Calculated properties

* V3MoO6 [R3]: PET-OMat-S (machine-learned potential) (remark: doubtful: it relaxed to a cell whose proportions differ from the given one's by over 8%) volume 11.2 Å³/atom
* ordered In0.5Ga0.5P0.5As0.5 [P3m1], (0001) biaxial strain, ε = -2.4%: r2SCAN volume 23.3 Å³/atom
* SnZrO3 [R3m], +0.5% biaxial strain in the (0001) plane: r2SCAN static dielectric constant 23.0
* NbV3Si3Ge [Pm]: PET-OMat-S (machine-learned potential) formation energy -0.27 eV/atom
* PtNiV2O6 [Pbam]: r2SCAN largest spin moment on one atom 1.630 μB
* BaPbZrNbO6 [P4mm]: PBE volume 14.4 Å³/atom
* ordered CdMnSe0.5Te1.5 [Cm], (001) biaxial strain, ε = +4.5%: SevenNet-0+D3(BJ) (machine-learned potential) volume 31.4 Å³/atom
* WC [P63mc], with the lattice vectors of WN: PET-MAD-S 1.6 (machine-learned potential) elastic constant C44 6.01 GPa, Poisson's ratio (Hill average) 0.411 [observed: unstrained WC (P-6m2): Poisson's ratio = 0.21 (ceramic)]
* Mg2TiGeO6 [R3]: PBE theoretical smallest direct gap 3.476 eV
* Li2AgHF2 [P-3m1], (0001) biaxial strain, ε = -0.75%: PBE+D3(BJ) theoretical band gap 0.00 eV
* TlIn2P3 [P3m1], uniaxially strained by +4.5% along [1-100]: PBEsol volume 26.5 Å³/atom
* InAl2N2As [I-4m2]: LDA volume 15.2 Å³/atom
* Ba2ScTaO6 [P4/mmm]: PET-OMat-S (machine-learned potential) volume 14.4 Å³/atom
* MgGe3Zn2O6 [P3m1]: PBE hole mass (harmonic mean over directions) 0.955 m_e
* delafossite CuAlO2 [R-3m], (0001) biaxial strain, ε = -2.4%: PBE lowest optical phonon at the zone centre (negative if imaginary) 146.5 cm⁻¹, mean electronic relative permittivity 5.675, long-wavelength refractive index (mean over directions) 2.382, birefringence (extraordinary less ordinary index) -0.325 [observed: unstrained CuAlO2 (R-3m): electronic permittivity = 3.6 (single crystal, along c, refractive index from interference fringes)]
* CdSnO2 [P4mm], at 2 GPa: rev-vdW-DF2 volume 16.3 Å³/atom
* zinc-blende GaBi [F-43m], uniaxially strained by -1.6% along [001]: PET-OMat-S (machine-learned potential) energy relative to the unstrained cell 0.716 meV/atom, uniaxial stress, positive in tension -0.479 GPa
* cubic LaAlO3 [Pm-3m]: PBE bulk modulus 193 GPa [observed: LaAlO3 (R-3c): bulk modulus = 190 GPa]
* Ga3PSb2 [Imm2]: r2SCAN+SOC volume 25.7 Å³/atom
* TiIr3O8 [P2/m], uniaxially strained by +2% along [001]: r2SCAN density of states within about 0.4 eV of the Fermi level 0.394 states/eV per atom
* SnGe5Te3Se3, two-dimensional (2D) nanosheet: PBE (remark: doubtful) ionization potential 4.19 eV
* LiMgN [Pnma]: r2SCAN theoretical band gap 2.88 eV [observed: LiMgN (alloy, Fm-3m): band gap = 3.3 eV]
* ordered Mg0.5Zn0.5Se [Cm]: PBE theoretical smallest direct gap 1.885 eV
* PtCu4 [Immm]: PBEsol lattice constant a 2.664 Å, lattice constant b 3.521 Å, lattice constant c 12.98 Å, density 12.26 g/cm³, mean distance to the nearest neighbour 2.511 Å, shortest distance from Pt to its first shell of neighbours 2.603 Å